Simulation summary

Hf2NbVN2 (Pm) / SevenNet-l3i5 (machine-learned potential) / shear modulus (Hill average): 76.77 GPa / Young's modulus (Hill average): 206.7 GPa / Poisson's ratio (Hill average): 0.346 / longitudinal speed of sound in a polycrystal: 5.539 km/s / transverse speed of sound in a polycrystal: 2.687 km/s / elastic Debye temperature: 375.1 K
Sr4P2ClBr (P2/m, no. 10) / r2SCAN+D3(BJ)-ATM / volume: 30.5 Å³ per atom
w-InN / DFT (r2SCAN) / volume: 15.6 Å³ per atom [measured: volume = 15.39 Å³/atom (diffraction)]
Ag2CaSi2 (I4/mmm, no. 139) / DFT (LDA) / density of states within about 0.2 eV of the Fermi level: 0.265 states/eV per atom
Ta2CO (P3m1) / DFT (r2SCAN) / calculated band gap: 0.00 eV
Li3SbSe3S (Cm, no. 8) / hybrid DFT (HSE06) (remark: without LO-TO splitting) / highest zone-center phonon frequency: 370 cm⁻¹
BeAg2HfTe3Se (P1) / DFT (r2SCAN) / mean electron effective mass: 0.62 electron masses
Zn2Au2YSr (C2/m, no. 12) / hybrid DFT (HSE06) / volume: 23.4 Å³ per atom
Bi2SrO4 (C2/m, no. 12), uniaxial [001] strain of +2% / rVV10 (remark: without LO-TO splitting) / highest zone-center phonon frequency: 629 cm⁻¹
Pb7S2Se3Te2 (R3m, no. 160) / hybrid DFT (HSE06) / volume: 39.5 Å³ per atom
BiPO4 (Cmcm), at 2 GPa / DFT-PBEsol / static dielectric constant: 32.6
CdLi2GeSe2Te2 (Fmm2, no. 42), +2% isotropic strain within the (010) plane / hybrid DFT (HSE06) (remark: doubtful: two programs disagree under PBEsol) / lattice constant c: 12.35 Å